With PET-OMAD-S (machine-learned potential), we obtain for HfSi2Ge3 (Cm) a volume of 19.9 Å³/atom. Calculations on aluminium antimonide (Cmcm) with r²SCAN yield a computed band gap of 0.00 eV. When AlSb (zincblende, F-43m) is measured, the band gap is 1.63 eV. Calculations on Os6MnNb8 (Cmm2) with GGA-PBE yield a formation energy of -0.21 eV/atom. Calculations on a free-standing 2D crystal of zinc(II) chloride with SCAN (remark: doubtful) yield a lowest optical phonon at the zone centre (negative if imaginary) of 128.9 cm⁻¹. With SevenNet-l3i5 (machine-learned potential), we obtain for Ni2Co2WSi7 (R3m) ((0001) in-plane biaxial strain of -1%) a volume of 13.3 Å³/atom. Calculations on TiSi3O8 (R3m) with HSE yield a computed smallest direct gap of 6.119 eV. With GFN1-xTB (tight binding), we obtain for InAl3As4 (P-43m) (uniaxial [110] strain of +0.5%) a volume of 22.6 Å³/atom. With AM05, we obtain for Al5Nb (P6322) (uniaxial [0001] strain of -1.6%) (remark: doubtful: the average over energy may be far from the value at the Fermi level itself, and can even change the other way) a density of states within about 0.4 eV of the Fermi level of 0.488 states/eV per atom. With HSE, we obtain for a free-standing 2D crystal of BiAsSeTe2 an electron affinity of 4.37 eV. Calculations on a free-standing 2D crystal of SnHfSeS3 (in-plane uniaxial ε = +1.6%, ⊥ shortest lattice translation, other dimensions kept constant) with HSE yield an ionization energy of 7.04 eV. Calculations on a free-standing 2D crystal of Sn3VS8 (biaxial strain ε∥ = +0.75%) with GGA-PBE (remark: doubtful: the cells may be in different spin or electronic states, so their differences needn't come from the stated change) yield a work function of 6.29 eV. With EAM (force field), we obtain for Cu2Ni2Co (R3m) a shear modulus (Hill average) of 68.85 GPa, a Young's modulus (Hill average) of 178.7 GPa, an elastic constant C11 of 269.1 GPa, an elastic constant C12 of 103.1 GPa, an elastic constant C13 of 76.96 GPa and an elastic constant C33 of 275.1 GPa. With PBE+U, we obtain for CoAg5Si2O8 (C2) a net magnetic moment of 0.19 μB/atom. With r²SCAN, we obtain for Ti3ZrSi4 (P21/m) (uniaxial [010] strain of +0.75%) (remark: doubtful: the average over energy may be far from the value at the Fermi level itself, and can even change the other way) a density of states within about 0.4 eV of the Fermi level of 0.360 states/eV per atom. With PET-MAD-S 1.6 (machine-learned potential), we obtain for cinnabar (HgS) (P3121) a volume of 25.0 Å³/atom. Measurements on HgS (P3121) find a volume of 23.55 Å³/atom (diffraction). Calculations on lanthanum yttriate (P3m1) with GGA-PBEsol yield a shear modulus (Hill average) of 40.01 GPa, a Young's modulus (Hill average) of 109.1 GPa, an elastic constant C11 of 225.0 GPa, an elastic constant C12 of 144.8 GPa and an elastic constant C13 of 89.88 GPa.